[DFT-PBEsol] YRh₂NiB [#123], ε_[100] = -1%, uniaxial: density of states within about 0.2 eV of the Fermi level = 0.065 states/eV per atom, energy relative to the unstrained cell = 1.341 meV/atom, uniaxial stress, positive in tension = -3.144 GPa
[DFT-r2SCAN] LiAlO2 [I-42d], on the lattice of LiGaO2: calculated band gap = 5.48 eV
[r2SCAN+SOC] Zn2SeTe [R-3m] (remark: doubtful: it includes the strain energy of another functional's geometry): formation energy = -0.36 eV/atom
[vdW-DF2] RbLiSO₄ (rubidium lithium sulfate) [#216]: Poisson's ratio (Hill average) = 0.312, longitudinal speed of sound in a polycrystal = 5.029 km/s, transverse speed of sound in a polycrystal = 2.631 km/s, elastic Debye temperature = 341.8 K
[DFT-HSE06] Li2PbGeS4 [I-42m]: calculated band gap = 3.05 eV; vs expt.: band gap = 2.41 eV
[SCAN+rVV10] CoTaO₃ [#148] (remark: doubtful: it includes the strain energy of another functional's geometry): formation energy = -2.27 eV/atom
[DFT-PBEsol] AlLaSn [#139] (remark: doubtful: the average over energy may be far from the value at the Fermi level itself, and can even change the other way): density of states within about 0.2 eV of the Fermi level = 0.599 states/eV per atom
[r2SCAN+rVV10] LaPdMnGe₂ [#119], +2% (110) biaxial strain, out-of-plane dimension fixed: net magnetic moment = 0.84 μB/atom
[DFT-PBEsol] SrTiO₃ (STO) [#11]: calculated band gap = 3.99 eV; vs expt.: SrTiO3 (perovskite): band gap = 3.2 eV (n-type anode, band-gap light photon energy)
[MACE-MPA-0 (machine-learned potential)] Y₃Au₂CuAl₃ [#189] (remark: without LO-TO splitting): highest zone-center phonon frequency = 237 cm-1
[DFT-HSE06] BaAg₂SnS₄ [#23], ε_[010] = -3.6%, uniaxial: lowest optical phonon at the zone centre (negative if imaginary) = 25.99 cm⁻¹
[r2SCAN+D3(BJ)] Ca₂Ta₂O₇ (calcium pyrotantalate) [#12]: calculated smallest direct gap = 5.304 eV
[DFT-HSE06] MgMnSe₂ [#8] (remark: not the ground state): mean electron effective mass = 0.17 m_e
[DFT-r2SCAN] CdGeAsSb [#9] (remark: without LO-TO splitting): highest zone-center phonon frequency = 251 cm-1
[DFT-HSE06] CuIn [#194], ε_[11̄00] = -1.5%, uniaxial: density of states within about 0.2 eV of the Fermi level = 0.381 states/eV per atom, mean Fermi velocity = 12.03 10⁵ m/s
[mTASK] KZnSb [#216] (remark: doubtful: the gap is so narrow that the bands may be inverted): hole mass (harmonic mean over directions) = 0.044 m_e